Calculated properties

| crystal | symmetry | theory | modulus of rigidity (G) [GPa] | Young's modulus (Y) [GPa] | measured |
|---|---|---|---|---|---|
| Pr2Mn4Co13 | R3m | r²SCAN | 43 | 116 | - |
| tetragonal NbGeAs | P4/nmm, #129 | r²SCAN | 92 | 229 | - |
| tetragonal SmTiNi | P4/nmm, #129 | r²SCAN | 36 | 95 | - |
| hexagonal YIr3B2 | P6/mmm, #191 | r²SCAN | 134 | 344 | - |
| hexagonal Sc2CuAl3 | P6_3/mmc, #194 | r²SCAN | 75 | 181 | - |
| orthorhombic Na2MgBr4 | Cmmm, #65 | r²SCAN+rVV10 | 12 | 30 | - |
| Lu17Al6CrO36 | P1 | r²SCAN | 80 | 209 | - |
| Ta2AlC MAX phase | - | r²SCAN | 129 | 321 | shear modulus 121 GPa (polycrystal, experiment), Young's modulus 292 GPa (211 MAX phase) |